Calculated properties

When Sr2Te3 [P-1] is calculated with DFT (PBEsol), the conduction-band effective mass is 0.18 m0.

When B2PAs [R3m] is calculated with HSE06 hybrid DFT, the theoretical band gap is 1.77 eV.

When ordered SrCaSi0.5Ge0.5 [Imma] (+1.5% biaxial strain in the (001) plane) is calculated with MVS, the hole conductivity effective mass (directional harmonic mean) is 0.592 m0.

When BeS3Se2Zn4 [I-4m2] is calculated with r2SCAN meta-GGA, the hole conductivity effective mass (directional harmonic mean) is 0.417 m0.

We ran DFT-LDA on LiNi3 [I4/mmm] (remark: doubtful: it includes the strain energy of another functional's geometry) and found that its formation enthalpy is 0.05 eV per atom.

We ran EAM (force field) on Co3Mo2 [R-3m] and found that its average volume per atom is 13.3 Å³/atom.

When CO2 [P42/mnm] (at 6 GPa) is calculated with LC-ωPBE (remark: doubtful: the step to a band edge, which was taken from another method's bands, may not hold here), the theoretical band gap is 14.26 eV.

We ran SevenNet-0 (machine-learned potential) on Mg2ScCrO6 [C2/m] (remark: without LO-TO splitting) and found that its highest-frequency Γ mode without LO–TO splitting is 659 1/cm.

When CoMgGe [P4/nmm] is calculated with r2SCAN meta-GGA, the average DOS within approximately ±0.2 eV of the Fermi level is 0.492 states/eV per atom.

We ran SevenNet-l3i5 (machine-learned potential) on Ga3As2Se [P-3m1] and found that its average volume per atom is 19.9 Å³/atom.

When STe2 [Fmm2] is calculated with RPA@r²SCAN (remark: doubtful: it includes the strain energy of another functional's geometry), the formation enthalpy is 0.19 eV per atom.

When Cd6S4SeTe [P3m1] is calculated with r2SCAN meta-GGA, the formation enthalpy is -0.72 eV per atom.

We ran DFT (PBEsol) on ClCs6FH4 [C2/m] and found that its low-frequency dielectric constant is 10.8.

When MgHgZnS3 [P3m1] is calculated with PET-OMAD-S+D3(BJ) (machine-learned potential), the formation enthalpy is -0.84 eV per atom.

When L21 Co2FeGe (-1% biaxial strain in the (001) plane) is calculated with DFT (PBEsol) (remark: doubtful: the average over energy may be far from the value at the Fermi level itself, and can even change the other way), the average DOS within approximately ±0.2 eV of the Fermi level is 1.157 states/eV per atom.

When CrF6Nb [P4/mmm] is calculated with r2SCAN meta-GGA, the average volume per atom is 16.7 Å³/atom. In the lab, CrF6Nb (I4/mmm) shows a volume of 16.22 Å³/atom (293 K, diffraction).

When α-B2O3 [P3121] (+1.5% uniaxial strain along [0001]) is calculated with DFT (PBEsol), the conduction-band effective mass is 1.60 m0.

When BiO4Sc [Cmmm] (at 2 GPa) is calculated with DFT (PBEsol), the theoretical minimum direct band gap is 0.289 eV.

When AgS2V [P6_3/mmc] is calculated with HSE06 hybrid DFT, the theoretical band gap is 0.00 eV.

We ran DFT (PBEsol) on Ti5Ni4Pt [P4/mmm] and found that its bulk elastic modulus is 173 GPa.

We ran PET-OMAD-S+D3(BJ) (machine-learned potential) on S4SeTi [P2/m] (remark: doubtful: it relaxed to a cell whose proportions differ from the given one's by over 8%) and found that its lowest optical-branch frequency at the BZ center (negative for an imaginary mode) is 69.58 1/cm.

We ran HSE06 hybrid DFT on Ba2HgSbBi [Cmc21] and found that its theoretical minimum direct band gap is 0.257 eV.

We ran PET-OMat-S (machine-learned potential) on Cu2InLuNi2 [P-4m2] and found that its average volume per atom is 14.7 Å³/atom.

We ran GFN1-xTB (tight binding) on BIn3P4 [R-3m] (at 6 GPa) and found that its average volume per atom is 16.9 Å³/atom.